Computed values

Formula & Symmetry & Case & observed & Functional & Remark & Result \\
\hline
CaPt3B & P4mm & - & - & SevenNet-l3i5 (machine-learned potential) & - & bulk modulus B 156 GPa \\
Hf$_3$S$_4$Te$_2$ & C2/m & +1% isotropic strain within the (100) plane & - & r2SCAN+D3(BJ) & without LO-TO splitting & highest optical phonon frequency at Γ 322 cm-1 \\
Zn3Ga2Se6 & R3 & - & - & DD-r2SCANH & - & calculated energy gap 2.6 eV \\
CdHg$_5$S$_4$Se$_2$ & P1 & - & - & HISS+SOC & doubtful: it includes the strain energy of another functional's geometry & E$_{mix}$ (ref. Hg$_3$S$_2$Se and Cd$_3$S$_2$Se, both C2) 2.615 meV/atom \\
YPdP & P6$_3$/mmc & +3% equibiaxial strain in (0001), other strain components zero & - & HSE06 & - & energy relative to the unstrained structure 34.99 meV/atom; average in-plane normal stress (+ tensile, − compressive) 9.259 GPa \\
ScRb2KCl6 & R-3 & - & - & HSE06 & - & formation energy -2.2 eV/atom \\
alpha-Bi$_2$Te$_3$ & - & under uniaxial strain of +3% in the [11-20] direction, other dimensions fixed & unstrained Bi2Te3 (R-3m): band gap = 0.15 eV (300 K) & r2SCAN+rVV10 & - & calculated energy gap 0.6 eV \\
SrLaZn$_2$Sb$_2$ & P-3m1 & - & - & LDA & - & formation energy -0.7 eV/atom \\
ordered Sc$_{0.5}$In$_{0.5}$N & Amm2 & - & - & PET-OMAD-S (machine-learned potential) & - & formation energy -0.9 eV/atom \\
L10 MnPd & P4/mmm & - & volume = 14.84 Å³/atom (diffraction) & PBEsol & - & volume per atom 14 Å3/atom \\
TiRhAl$_5$ & P4/mmm & - & - & mBEEF & - & formation energy -0.6 eV/atom \\
FeInBaF6 & P3m1 & - & - & PBE0 & - & magnetic moment per atom 0.6 Bohr magnetons per atom \\
GaB$_4$N$_3$P$_2$ & Imm2 & - & - & r2SCAN & - & formation energy -0.2 eV/atom \\
TaRuVN3 & P3 & - & - & vdW-DF-cx & - & electronic density of states near the Fermi level (within about 0.4 eV) 0.571 states/eV per atom \\
MnRu$_3$Ga$_2$ & P-3m1 & keeping the MnNi$_3$Ga$_2$ lattice & - & PBEsol & without LO-TO splitting & highest optical phonon frequency at Γ 321 cm-1 \\
Ba3Sc2ZrSO8 & C2/m & - & - & HSE06 & doubtful: the cell and its end members may not have kept one structure & E$_{mix}$ (ref. Ba$_3$Sc$_2$ZrO$_9$ and Ba$_3$Sc$_2$ZrS$_9$, both P-3m1) -21.25 meV/atom \\
MoInZn$_2$ & P4/mmm & - & - & r2SCAN & - & mass density 8.247 g cm⁻³; mean NN distance 2.776 Å; lattice parameter a 2.806 Å; cell length c 8.735 Å; mean distance between the indium site and the 12 closest atoms 3.032 Å \\
InAl$_2$P$_3$ & I-4m2 & [001] axis strained uniaxially by +3% & - & PET-OMat-S (machine-learned potential) & - & energy relative to the unstrained structure 4.736 meV/atom; σ$_{uniaxial}$ (tensile > 0) 2.343 GPa \\
La$_2$RuPd & Amm2 & - & - & HISS & - & volume per atom 25 Å3/atom \\
AuAgCuZn & F-43m & - & - & HSE06 & - & electronic density of states near the Fermi level (within about 0.2 eV) 0.231 states/eV per atom; mean Fermi speed 15.14 10⁵ m/s \\
SrCaMgAsSb & Cmc2$_1$ & - & - & LDA & - & formation energy -1.1 eV/atom \\
ScAuAg & I4mm & [110] axis strained uniaxially by +1% & - & HSE06 & without LO-TO splitting & highest optical phonon frequency at Γ 218 cm-1 \\
Mg2CuGa3 & Pmm2 & - & - & r2SCAN & - & formation energy -0.1 eV/atom \\
Nb$_5$Mo & Cmmm & [010] axis strained uniaxially by -2.4% & - & r2SCAN & - & electronic density of states near the Fermi level (within about 0.2 eV) 1.200 states/eV per atom; energy relative to the unstrained structure 0.278 meV/atom; σ$_{uniaxial}$ (tensile > 0) -0.680 GPa \\